Calculated properties

[rev-vdW-DF2] FeBN₂ (No. 164): unit cell dimension a = 2.622 angstrom, cell parameter along the c axis = 13.07 angstrom, crystallographic density Dx = 4.042 g/cm³, mean nearest-neighbour distance = 1.619 angstrom
[GGA-PBEsol] WMo₅ (No. 10), -1% uniaxial strain parallel to [100]: unit cell dimension a = 2.690 angstrom, lattice parameter b = 4.453 angstrom, cell parameter along the c axis = 7.698 angstrom, crystallographic density Dx = 11.95 g/cm³, mean nearest-neighbour distance = 2.690 angstrom, shortest Mo nearest-neighbour distance = 2.690 angstrom
[GGA-PBE] SnWO₅ (No. 6), pressurized to 12 GPa: unit cell dimension a = 3.698 angstrom, lattice parameter b = 3.733 angstrom, cell parameter along the c axis = 6.405 angstrom, crystallographic density Dx = 7.191 g/cm³, mean nearest-neighbour distance = 1.893 angstrom, shortest O nearest-neighbour distance = 1.803 angstrom
[GGA-PBE] Sr₇CaZr₈O₂₄ (No. 221): unit cell dimension a = 8.341 angstrom, crystallographic density Dx = 5.058 g/cm³, mean nearest-neighbour distance = 2.256 angstrom
[GGA-PBE] MgCdSTe (R3m), -0.5% biaxial strain in the (11-20) plane: unit cell dimension a = 4.337 angstrom, cell parameter along the c axis = 21.46 angstrom, crystallographic density Dx = 4.204 g/cm³, mean nearest-neighbour distance = 2.620 angstrom, shortest Te nearest-neighbour distance = 2.781 angstrom, longest Te–X distance (X = first-shell neighbor) = 2.815 angstrom
[GGA-PBE] aluminum tantalate (AlTaO₄) (No. 60): unit cell dimension a = 4.511 angstrom, lattice parameter b = 11.39 angstrom, cell parameter along the c axis = 4.805 angstrom, crystallographic density Dx = 7.313 g/cm³, mean nearest-neighbour distance = 1.905 angstrom, shortest Al nearest-neighbour distance = 1.894 angstrom; vs measured: a = 4.473, b = 11.308, c = 4.775 Å (diffraction, on the paper's own axes), density = 7.47 g/cm³ (alumotantite)
[r2SCAN meta-GGA] Ga₃N₂P (No. 156), +2.4% biaxial strain parallel to (0001): unit cell dimension a = 3.481 angstrom, cell parameter along the c axis = 16.70 angstrom, crystallographic density Dx = 5.080 g/cm³, mean nearest-neighbour distance = 2.033 angstrom, shortest N nearest-neighbour distance = 1.944 angstrom, longest N–X distance (X = first-shell neighbor) = 2.089 angstrom
[r2SCAN meta-GGA] Ta3Nb2C5 (C2/m), -1% uniaxial strain along [010]: unit cell dimension a = 10.54 angstrom, lattice parameter b = 3.129 angstrom, cell parameter along the c axis = 7.772 angstrom, crystallographic density Dx = 11.76 g/cm³, mean nearest-neighbour distance = 2.221 angstrom, shortest C nearest-neighbour distance = 2.214 angstrom
[GGA-PBEsol] Be₂RuPt (No. 123): unit cell dimension a = 2.772 angstrom, cell parameter along the c axis = 5.619 angstrom, crystallographic density Dx = 12.08 g/cm³, mean nearest-neighbour distance = 2.398 angstrom, shortest Be nearest-neighbour distance = 2.384 angstrom, longest Be–X distance (X = first-shell neighbor) = 2.906 angstrom
[GGA-PBEsol] Fe2Co2Ni (R3m): unit cell dimension a = 2.465 angstrom, cell parameter along the c axis = 30.53 angstrom, crystallographic density Dx = 8.939 g/cm³, mean nearest-neighbour distance = 2.446 angstrom, shortest Ni nearest-neighbour distance = 2.465 angstrom, longest Ni–X distance (X = first-shell neighbor) = 2.477 angstrom
[r2SCAN meta-GGA] Ge₄SeTe₃ (No. 123): unit cell dimension a = 4.169 angstrom, cell parameter along the c axis = 11.76 angstrom, crystallographic density Dx = 6.115 g/cm³, mean nearest-neighbour distance = 2.898 angstrom
[GGA-PBEsol] InGaAl₄N₆ (No. 156), pressurized to 7.5 GPa: unit cell dimension a = 3.145 angstrom, cell parameter along the c axis = 15.38 angstrom, crystallographic density Dx = 4.745 g/cm³, mean nearest-neighbour distance = 1.892 angstrom, shortest N nearest-neighbour distance = 1.851 angstrom, longest N–X distance (X = first-shell neighbor) = 2.043 angstrom
[GGA-PBE] nickel (Ni): unit cell dimension a = 3.520 angstrom, crystallographic density Dx = 8.940 g/cm³, mean nearest-neighbour distance = 2.489 angstrom; vs measured: a = 3.52 Å (cubic, 300 K), density = 8.9 g/cm³ (cubic, 293 K)
[GGA-PBEsol] Al₆Sb₅As (No. 6), +1.5% uniaxial strain parallel to [100]: unit cell dimension a = 7.565 angstrom, lattice parameter b = 4.288 angstrom, cell parameter along the c axis = 10.50 angstrom, crystallographic density Dx = 4.121 g/cm³, mean nearest-neighbour distance = 2.608 angstrom, shortest Al nearest-neighbour distance = 2.487 angstrom
[GGA-PBEsol] PdPtTe2 (Pmmm), +1.5% uniaxial strain along [001]: unit cell dimension a = 3.940 angstrom, lattice parameter b = 3.924 angstrom, crystallographic density Dx = 8.699 g/cm³, mean nearest-neighbour distance = 2.608 angstrom, shortest Pd nearest-neighbour distance = 2.617 angstrom, longest Pd–X distance (X = first-shell neighbor) = 2.617 angstrom
[GGA-PBE] Mn₆IrPd (No. 187): unit cell dimension a = 5.197 angstrom, cell parameter along the c axis = 4.029 angstrom, crystallographic density Dx = 11.07 g/cm³, mean nearest-neighbour distance = 2.427 angstrom